Computed values

When a V_Ge^{0} center (site 3 of 3) in trigonal Ge3Si5 [P3m1, No. 156] (32-atom cell, Ge-rich) is calculated with SevenNet-l3i5 (machine-learned potential), the energy of formation is 2.48 eV.
When a C_As center (site 1 of 4) in orthorhombic GaAl5As6 [Pmm2, No. 25] (1 in 12) is calculated with PET-OMAD-S (machine-learned potential), the substitutional energy is 1.98 eV.
We ran DFT (PBEsol) on a N_O center in a sheet of SnO (1 in 18) and found that its calculated widest DOS gap near the Fermi level EF is 2.526 eV and its calculated electronic gap between occupied and empty levels is 0.000 eV.
We ran MACE-MPA-0 (machine-learned potential) on a neutral Ta vacancy (site 1 of 2) in ZrTa4C5 [C2/m] (30-atom cell, from the pure elements) and found that its energy of formation is 4.70 eV.
When orthorhombic RuZnB4 [Pmm2, No. 25] is calculated with DFT (PBE), the V/N is 9.2 Å3/atom.
When rhombohedral In3AlAsSb3 [R3m, No. 160] is calculated with BLYP, the N(E) within ~0.4 eV of EF is 0.502 states/eV per atom.
We ran HSE06@PBE on monoclinic Al2B3N5 [C2, No. 5] and found that its calculated bandgap energy is 4.64 eV.
When a Ga_Si center (site 2 of 2) in monoclinic Ge3Si3N8 [C2, No. 5] (1 in 6) is calculated with DFT (PBE), the total spin magnetic moment of the cell is 1 μ_B and the maximum local spin moment is 0.072 μ_B.
When the (11-20) surface of hcp Y [P63/mmc] (9.0 Å film) is calculated with DFT (PBEsol), the surface energy γ is 1.12 J/m2.
When fluorite-type CoSi2 is calculated with PW91 (remark: doubtful: it includes the strain energy of another functional's geometry), the ΔHf is -0.45 eV per atom. In experiments on it, the formation enthalpy is -102.93 kJ/mol.
When rhombohedral LiBiO3 [R-3c, No. 167] is calculated with DFT (PBEsol), the V/N is 12.0 Å3/atom.
We ran PET-MAD-S 1.6 (machine-learned potential) on AlB2-type VB2 [P6/mmm, No. 191] and found that its V/N is 7.7 Å3/atom. In experiments on VB2 (P6/mmm), the volume is 7.93 Å³/atom (295 K, diffraction).
When a V_Zr^{0} center (site 2 of 2) in tetragonal Zr2SiGeO8 [I-4, No. 82] (24-atom cell) is calculated with DFT (PBE), the total spin magnetic moment of the cell is 3.999 μ_B and the maximum local spin moment is 0.636 μ_B.
We ran DFT (PBE) on cubic CsCl [Pm-3m, No. 221] (remark: doubtful: it includes the strain energy of another functional's geometry) and found that its ΔHf is -1.91 eV per atom. When it is measured, the formation enthalpy is -442.9 kJ/mol (compiled standard enthalpy).
We ran AM05 on a C_N center in cubic AlN [F-43m, No. 216] (1 in 27) and found that its total spin magnetic moment of the cell is 1 μ_B and its maximum local spin moment is 0.413 μ_B.
We ran DFT (PBEsol) on Ag substituting for Cd (site 2 of 3) in BaCd11 [I41/amd] (1 in 22) (remark: doubtful: the average over energy may be far from the value at the Fermi level itself, and can even change the other way) and found that its N(E) within ~0.4 eV of EF is 0.238 states/eV per atom.
When Ge substituting for Sb in zinc-blende InSb [F-43m] (1 in 16) is calculated with DFT (PBEsol), the unit-cell parameter a is 6.490 angstrom, the average bond length at the dopant site (4 nearest neighbors) is 2.625 angstrom and the volumetric strain based on volume per atom is -1.380 %.
We ran r2SCAN meta-GGA on the (010) face of orthorhombic TiNb2N3 [Cmcm, No. 63] (7.6 Å film) and found that its work function φ is 3.82 eV.
We ran DFT (PBEsol) on the (010) face of monoclinic W3Mo [P2_1/m, No. 11] (6.7 Å film) and found that its work function φ is 4.94 eV.
We ran PET-OMat-S (machine-learned potential) on rhombohedral EuSrAsI [R3m, No. 160] and found that its G_Hill is 17.24 GPa, its Hill Young's modulus EH is 42.50 GPa, its second-order elastic constant C11 is 54.91 GPa, its second-order elastic constant C12 is 14.45 GPa, its second-order elastic constant C13 is 15.39 GPa and its second-order elastic constant C33 is 40.04 GPa.
We ran DFT (PBE) on a Se_S center in tetragonal CeAsS [P4/nmm, No. 129] (25% Se) and found that its maximum local spin moment is 0.590 μ_B, its N(E) within ~0.4 eV of EF is 1.459 states/eV per atom and its spin polarization near the Fermi level is 71.16 %.
We ran DFT (PBE) on the (110) face of zincblende CdSe [F-43m, No. 216] (4.4 Å film) and found that its valence band maximum below the vacuum level is 5.77 eV. Experiment gives CdSe (wurtzite, P63mc) an ionisation energy of 6.62 eV ((110) face, photothreshold).
When monoclinic Si5C3Ge2 [C2, No. 5] is calculated with DFT-LDA (remark: doubtful), the electron band mass is 0.25 m_e.
We ran PBE0@PBE on the (001) surface of rock-salt KCl [Fm-3m] (12.5 Å film) and found that its calculated bandgap energy is 7.03 eV. In experiments on bulk KCl (Fm-3m), the band gap is 8.7 eV.
When trigonal BaSr2Zr3O9 [P-3m1, No. 164] is calculated with rigid-ion Morse (force field), the G_Hill is 101.5 GPa, the Hill Young's modulus EH is 256.5 GPa, the max. Γ phonon freq. (computed cell) is 947.0 cm⁻¹, the polycrystalline Poisson's ratio ν (Hill average) is 0.264, the polycrystalline longitudinal sound velocity is 7.537 km s⁻¹ and the transverse acoustic velocity vT in polycrystalline form is 4.268 km s⁻¹.
When orthorhombic Cu3RhCo2Al6 [Cmmm, No. 65] is calculated with DFT (PBEsol) (remark: doubtful), the maximum local spin moment is 0.206 μ_B.
When an I_Te center (next to 1 Hf and 2 Zr) in a sheet of HfZrNbTe6 (1 in 18) is calculated with DFT (PBE) (remark: doubtful: it includes the strain energy of another functional's geometry), the substitutional energy is -0.22 eV.
We ran WC on zincblende SiC and found that its max. Γ phonon freq. (computed cell) is 817.6 cm⁻¹ and its mixing energy relative to Si and C in the Fd-3m structure is -264.8 meV per atom.
We ran DFT (PBEsol) on the (010) face of monoclinic Ni2PAs [C2/m, No. 12] (3.5 Å film) and found that its mean distance to the closest neighbouring atom is 2.190 angstrom, its film thickness t from the outermost nuclear positions is 2.356 angstrom and its separation of the closest pair of atoms is 2.152 angstrom.
We ran PBE0 on Mg substituting for Zn in MnZnS2 [Cm] (1 in 8) and found that its calculated widest DOS gap near the Fermi level EF is 3.836 eV, its calculated electronic gap between occupied and empty levels is 3.836 eV, its total spin magnetic moment of the cell is 0.000 μ_B and its maximum local spin moment is 4.400 μ_B.
When a S_N center (site 1 of 4) in alpha-Si3N4 [P31c, No. 159] (1 in 16) is calculated with revPBE, the total spin magnetic moment of the cell is 0.998 μ_B and the maximum local spin moment is 0.131 μ_B.
When a Pd_Ta^{0} center in monoclinic Ta2PdS6 [C2/m, No. 12] (27-atom cell, from the pure elements) is calculated with PET-OMAD-S (machine-learned potential) (remark: doubtful: it includes the strain energy of another functional's geometry), the energy of formation is 4.19 eV.